DFT results

At the PBEsol level, BaLaSn₂Zn₂ in P3̄m1, no. 164 (remark: without LO-TO splitting) shows a highest-frequency Γ mode without LO–TO splitting of 196 cm-1. According to SCAN+rVV10, AgAuCl₆ in P312, no. 149 ([0001]–[11̄00] shear strain: +1.12%) has an E_strained − E_unstrained of 0.105 meV/atom and a τ_shear of 0.118 GPa. At the HSE06 level, C₄NbTaV₂ in Pmm2, no. 25 shows a ΔE_f of -0.59 eV/atom. According to r2SCAN, cesium hexafluoroiodate(V) (CsIF₆) in R3̄, no. 148 ((101̄0) plane strained biaxially by +1%) (remark: without LO-TO splitting) has a highest-frequency Γ mode without LO–TO splitting of 564 cm-1. At the r2SCAN level, Mn₂Sb₂Sr in P3̄m1, no. 164 ((0001) plane strained biaxially by +2%) (remark: not the ground state; doubtful: it relaxed to a cell whose proportions differ from the given one's by over 8%) shows a mean density of states in a window of roughly ±0.2 eV centred on E_F of 0.181 states/eV per atom, a spin polarisation of the electronic states near the Fermi level of -56.88 %, a largest local spin magnetic moment μ_spin of 4.608 Bohr magnetons, an E_strained − E_unstrained of 6.602 meV/atom and an average in-plane stress (tensile positive) of 1.760 GPa. According to HSE06, LiOsF6 in P312 has a volume per atom of 12.6 Å3/atom. According to HSE06, In4Co in I4/mmm has a volume per atom of 21.7 Å3/atom. At the PBEsol level, YSi2 in P6/mmm (+1.6% uniaxial strain along [0001]) shows a volume per atom of 18.8 Å3/atom. Measurements on unstrained YSi2 (P6/mmm) find a volume of 17.71 Å³/atom (diffraction).